HSE06 run on o-silicon monophosphide finished: theoretical direct band gap = 1.98 eV, bandgap calculated with spin–orbit coupling (SOC) = 1.87 eV; vs measured: band gap = 1.71 eV
HSE06 run on triclinic Rb2GaNpCl6 (P-1, triclinic) finished: theoretical direct band gap = 3.60 eV
r2SCAN run on RbLiCu2(SO4)2(OH)·H2O (Cm) finished: theoretical direct band gap = 0.31 eV
HSE06 run on monoclinic Rb3YPu2Te6 (C2/m, monoclinic) finished: theoretical direct band gap = 1.96 eV
HSE06 run on orthorhombic Sr2PaH8 (Immm, orthorhombic) finished: theoretical direct band gap = 1.33 eV
HSE06 run on monoclinic trirhenium nonaiodide (ReI3) (P2_1/m, monoclinic) finished: theoretical direct band gap = 1.35 eV, bandgap calculated with spin–orbit coupling (SOC) = 1.27 eV, theoretical direct gap E_g,dir with spin-orbit coupling included = 1.27 eV
HSE06 run on C20H18N4O4 (P-1) finished: theoretical direct band gap = 3.57 eV, bandgap calculated with spin–orbit coupling (SOC) = 3.38 eV
HSE06 run on La2GeAt2 (R-3m) finished: theoretical direct band gap = 0.74 eV, bandgap calculated with spin–orbit coupling (SOC) = 0.37 eV, theoretical direct gap E_g,dir with spin-orbit coupling included = 0.64 eV